[DFT-HSE06] Cr₂(CN₂)₃ (R-3c): computed least direct gap = 3.07 eV
[GW (G₀W₀@r2SCAN)] Ag₂CdSiS₄ (I-42m): computed least direct gap = 2.35 eV, quasiparticle weight at valence top = 0.77, quasiparticle weight at conduction bottom = 0.81, computed band gap with spin-orbit coupling = 2.23 eV, computed least direct gap with spin-orbit coupling = 2.32 eV; vs experimental value: Ag2CdSiS4 (Pmn21): band gap 2.56 eV (powder, diffuse reflectance)
[DFT-HSE06] Fe₂Mo₂O₇(SeO₃)₂·H₂O (C2/c): computed least direct gap = 3.56 eV
[DFT-HSE06] K₂NaScAs₂ (Ibam): computed least direct gap = 2.06 eV, computed band gap with spin-orbit coupling = 1.90 eV
[DFT-HSE06] CsMnNpS₃ (P2₁/m): computed least direct gap = 1.81 eV
[DFT-HSE06] Sr₃H₅At (Cmcm): computed least direct gap = 3.66 eV, computed band gap with spin-orbit coupling = 3.19 eV, computed least direct gap with spin-orbit coupling = 3.64 eV
[DFT-r2SCAN] Pb₄Ti₃TeO₁₃ (R3m): computed least direct gap = 2.42 eV, computed band gap with spin-orbit coupling = 1.70 eV
[DFT-HSE06] Ac₃Ta₂N₅S₂ (I4/mmm): computed least direct gap = 1.34 eV, computed band gap with spin-orbit coupling = 1.08 eV, computed least direct gap with spin-orbit coupling = 1.16 eV
[DFT-HSE06] CsUBr₅ (C2/c): computed least direct gap = 3.22 eV
[DFT-HSE06] Ce(CN₂)Br (P2₁/m): computed least direct gap = 4.24 eV
[DFT-HSE06] CaYbH₂Cl₂ (P4mm): computed least direct gap = 2.65 eV, computed band gap with spin-orbit coupling = 2.01 eV, computed least direct gap with spin-orbit coupling = 2.04 eV
[DFT-HSE06] Na(CH₄ON₂)Cl·H₂O (C2): computed least direct gap = 6.76 eV, computed band gap with spin-orbit coupling = 6.57 eV
[DFT-HSE06] K₂Zn₂MnS₄ (C2/m): computed least direct gap = 2.67 eV
[DFT-HSE06] Nd₂H₂SeS (P-3m1) (remark: 4f levels left out): computed least direct gap = 2.76 eV
[DFT-r2SCAN] ErBiGeO₅ (Pbca) (remark: 4f levels left out): computed least direct gap = 4.09 eV
[DFT-HSE06] NbS3 (P21/c): computed least direct gap = 1.40 eV, computed band gap with spin-orbit coupling = 1.10 eV; vs experimental value: NbS3 (type II, P21/m): band gap 0.38 eV (Peierls (CDW) gap 2Δ, below the Peierls transition, resistivity), band gap 0.38 eV (Peierls gap 2Δ of the charge-density-wave state)